With PBE, we obtain for PbSrSn₂O₆ in No. 225 a calculated bandgap of 1.06 eV.
Calculations on a two-dimensional crystal of SnSSe (under an in-plane biaxial strain of +2.4%) with HSE06@PBE yield a calculated bandgap of 1.80 eV.
Calculations on Sn₂CGe in No. 115 with PBEsol yield a mass density of 6.175 g/cm³, a mean nearest-neighbour (NN) spacing of 2.351 Å, a lattice constant a of 3.907 Å, a length of lattice vector c of 5.674 Å and a Sn-site bond length averaged over the 2 nearest neighbours of 2.279 Å.
With SevenNet-l3i5+D3(BJ) (machine-learned potential), we obtain for AlYSc₂O₆ in No. 155 an elastic stiffness coefficient c11 of 270.0 GPa, an elastic stiffness coefficient c12 of 173.5 GPa, an elastic stiffness coefficient c13 of 75.59 GPa, an elastic stiffness coefficient c33 of 180.5 GPa and an elastic stiffness coefficient c44 of -34.07 GPa.
Calculations on ZrMoS₄ in No. 187 (-1.6% equibiaxial strain in (0001)) with LDA (remark: doubtful) yield a density of states N(E) averaged over approximately EF ± 0.2 eV of 0.172 states/eV per atom.
With rVV10, we obtain for NbSiC₂ in No. 186 (at p = 12 GPa) an average volume per atom of 11.9 A^3/atom.
With vdW-DF-cx, we obtain for YPb₃ in No. 221 (remark: doubtful) a mean Fermi velocity ⟨vF⟩ of 6.437 10⁵ m/s.
Calculations on Rb2ZnNiCl6 in P-3m1 with rSCAN (remark: doubtful: it includes the strain energy of another functional's geometry) yield a formation energy from the elements of -1.62 eV per atom.
Calculations on Bi₃Fe₃S₈ in No. 166 with MACE-MPA-0 (machine-learned potential) yield an elastic stiffness coefficient c44 of 24.76 GPa.
With PBEsol, we obtain for SrRuSe₃ in No. 74 a density of states N(E) averaged over approximately EF ± 0.2 eV of 0.872 states/eV per atom.
Calculations on ScAlN₂ in No. 12 (shear strain of +3% between the [010] and [100] directions) with MACE-MPA-0+D3(BJ) (machine-learned potential) yield a total energy per atom referenced to zero strain of 3.287 meV per atom and a τ_shear of 3.577 GPa.
With PBE+D3(BJ), we obtain for W₃MoS₈ in No. 25 (-2.4% equibiaxial strain in (010)) a lattice constant a of 3.076 Å, a unit cell dimension b of 12.21 Å, a length of lattice vector c of 5.329 Å, a mass density of 7.500 g/cm³, a mean nearest-neighbour (NN) spacing of 2.391 Å and a minimum distance from Mo to its nearest neighbors of 2.387 Å.
Calculations on Pd2GeSi in P21/m (+2.25% uniaxial strain along [010], other dimensions held) with LAK yield a density of states N(E) averaged over approximately EF ± 0.2 eV of 0.258 states/eV per atom.
Calculations on LaBiAl₂O₆ in No. 121 ((001) biaxial strain, ε∥ = +3.6%, ε⊥ = 0) with PBE yield a calculated bandgap of 2.35 eV.
Calculations on CdMgSSe in No. 156 with PBEsol yield a B0 of 55 GPa.
Calculations on Si2N2O in Cmc21 (at 5 GPa) with PBEsol yield a lattice constant a of 8.824 Å, a unit cell dimension b of 5.416 Å, a length of lattice vector c of 4.804 Å, a mass density of 2.899 g/cm³, a mean nearest-neighbour (NN) spacing of 1.663 Å and a minimum distance from O to its nearest neighbors of 1.628 Å. Experiment gives Si2N2O (Cmc21) a = 8.871, b = 5.491, c = 4.85 Å (diffraction, on the paper's own axes). Experiment gives Si2N2O (sinoite, Cmc21) at ambient pressure a density of 2.84 g/cm³.
Calculations on zinc-blende GaP with PBE0 yield a calculated bandgap of 2.98 eV. Measurements on it find a band gap of 2.27 eV (zincblende, 300 K, indirect).
With rev-vdW-DF2, we obtain for NiCl₂ in No. 164 (at p = 3 GPa) a mass density of 4.014 g/cm³, a mean nearest-neighbour (NN) spacing of 2.361 Å and a minimum nearest-neighbour distance for Ni of 2.361 Å. Measurements on NiCl2 (R-3m) at ambient pressure find a density of 3.51 g/cm³ (298 K).
Calculations on c-Hf₃N₄ (+2% equibiaxial strain in (111)) with RPBE yield a hole effective mass mh* harmonically averaged over directions of 0.523 m₀.
Calculations on Cu₂Se in No. 224 with r2SCAN yield an average volume per atom of 23.1 A^3/atom. Experiment gives Cu2Se (F-43m) a volume of 16.60 Å³/atom (diffraction).
Calculations on a two-dimensional crystal of In₄Ga₂Se₅S (under an in-plane biaxial strain of -1.5%) with PBE0@PBE yield a calculated bandgap of 3.47 eV.
Calculations on K2MgHfO4 in C2/m (-1% uniaxial strain along [001]) with PBEsol yield a lattice constant a of 12.25 Å, a unit cell dimension b of 3.202 Å, a length of lattice vector c of 5.477 Å, a mass density of 5.389 g/cm³, a mean nearest-neighbour (NN) spacing of 2.239 Å and a minimum distance from K to its nearest neighbors of 2.663 Å.
With PBE, we obtain for Te₂MoO₉ in No. 65 a formation energy from the elements of -1.13 eV per atom.
With PBE, we obtain for AlSc₃O₆ in No. 146 (uniaxial ε_[0001] = +3%, ε⊥ = 0) (remark: doubtful) an electron effective mass of 2.65 m₀.
With PET-OMat-S+D3(BJ) (machine-learned potential), we obtain for InAlSb₂ in No. 160 a shear modulus (VRH average) of 20.01 GPa, a VRH-averaged elastic modulus E of 52.24 GPa, a structural energy difference relative to the P3m1 form of -0.37 meV per atom, a ν (Hill average) of 0.305, an empirically predicted hardness HV of 3.022 GPa and a vL (polycrystal) of 3.778 km/s.
Calculations on InAl3 in P-6m2 with WC yield a frequency of the lowest Γ-point optical mode (negative values denote imaginary frequencies) of 30.71 cm^-1.
With r2SCAN, we obtain for Ga₄N₂PAs in No. 121 (+1% equibiaxial strain in (110)) a strain along the (110) plane normal of -0.540 %.
With r2SCAN, we obtain for HfVO₄ in No. 26 (remark: doubtful: it includes the strain energy of another functional's geometry) a formation energy from the elements of -3.04 eV per atom.
With LDA, we obtain for SnHfSiO₆ in No. 3 (+3% strain applied along the [010] axis) an average volume per atom of 19.6 A^3/atom.
With r2SCAN, we obtain for Ta₃Cr₃Ga₂ in No. 25 (remark: doubtful) a total magnetic moment per atom of 0.04 μB/atom.
Calculations on CrMoC₂ in No. 123 with PBEsol yield a density of states N(E) averaged over approximately EF ± 0.2 eV of 0.627 states/eV per atom, a mean Fermi velocity ⟨vF⟩ of 3.338 10⁵ m/s, an electron spin polarization in an energy window around EF of 27.69 %, a shear modulus (VRH average) of 166.5 GPa, a VRH-averaged elastic modulus E of 423.8 GPa and an elastic stiffness coefficient c11 of 525.1 GPa.
With GW (G₀W₀@PBE), we obtain for AlB₃P₄ in No. 215 a calculated minimum vertical band gap of 1.610 eV.